DFT results

r²SCAN+rVV10 run on Ta3NbCo8 [R3m], +3% biaxial strain in the (0001) plane finished: net moment = 1.05 μB per atom
RPBE run on NbCrSe2 [P-6m2], +2% biaxial strain in the (10-10) plane, other dimensions held (remark: not the ground state) finished: net moment = 1.07 μB per atom
WC run on MnFe2Ni9 [P-3m1], +1.5% biaxial strain in the (0001) plane finished: net moment = 1.20 μB per atom
DFT-PBE run on Ni6Sn4C [P63/mmc] finished: net moment = 0.00 μB per atom
DFT-PBEsol run on bcc Fe finished: net moment = 2.16 μB per atom [measured: saturation moment per atom 2.22 μB (bulk)]
r²SCAN+rVV10 run on L10 FePd, spins alternating (110) planes finished: net moment = 0.00 μB per atom [measured: Fe0.5Pd0.5 (alloy, Fm-3m): saturation moment per atom 1.604 μB]
PBE+D3(BJ) run on PbMnI4 [R-3m], +1% biaxial strain in the (0001) plane finished: net moment = 0.83 μB per atom
DFT-PBE run on Zr9V4Co [P63/mmc] finished: net moment = 0.00 μB per atom
AM05 run on CoPtAgAl [F-43m] (remark: doubtful) finished: net moment = 0.06 μB per atom
DFT-PBEsol run on Fe2IrPd [P4/mmm] (remark: not the ground state) finished: net moment = 1.46 μB per atom
DFT (LDA) run on MnFe2Si [Fm-3m], +1% uniaxial strain along [111] finished: net moment = 0.75 μB per atom [measured: unstrained MnFe2Si (Fm-3m): saturation moment per atom 0.625 μB (isothermal magnetization at 100 K)]
optB88-vdW run on TiVO4 [I-4m2] finished: net moment = 0.16 μB per atom